* Pt2Al3 (P-3m1, trigonal): PET-OMat (a learned potential that was trained on PBE), at its own relaxed structure and not DFT's volume per atom 16.3 Å³ per atom
* skutterudite CoAs3 (Im-3): vdW-DF3-opt2 volume per atom 17.4 Å³ per atom [observed: volume 17.26 Å³/atom (diffraction)]
* B2 TiRu (Pm-3m, cubic): RPBE volume per atom 14.9 Å³ per atom [observed: volume 14.42 Å³/atom (diffraction)]
* NiSO4·H2O (C2/c, monoclinic): PBE+U volume per atom 10.1 Å³ per atom [observed: volume 9.53 Å³/atom (diffraction)]
* BaNd2CuO5 (P4/mbm, tetragonal): PBE+D3 volume per atom 14.6 Å³ per atom [observed: volume 14.52 Å³/atom (diffraction)]
* dicobalt boride (I4/mcm, tetragonal): r²SCAN+D4 volume per atom 8.5 Å³ per atom [observed: volume 8.85 Å³/atom (diffraction)]
* α-MnMoO4 (C2/m): revPBE+D3 (remark: D3 may have made this false) volume per atom 14.1 Å³ per atom [observed: volume 14.23 Å³/atom (diffraction)]
* rock-salt yttrium nitride: MACE-MPA-0 (a learned potential that was trained on PBE), at its own relaxed structure and not DFT's volume per atom 14.8 Å³ per atom [observed: volume 14.50 Å³/atom (diffraction)]
* AgPd(IO3)3 (P-1, triclinic): PBE0 volume per atom 16.7 Å³ per atom [observed: volume 15.61 Å³/atom (173 K, diffraction)]
* copper(I) azide (I4_1/a, tetragonal): PBEsol volume per atom 12.7 Å³ per atom
* millerite (NiS) (R3m): PET-OMATPES (a learned potential that was trained on r²SCAN), at its own relaxed structure and not DFT's volume per atom 13.6 Å³ per atom [observed: volume 13.96 Å³/atom (diffraction)]
* MgBr2 (P-3m1): r2SCAN volume per atom 28.0 Å³ per atom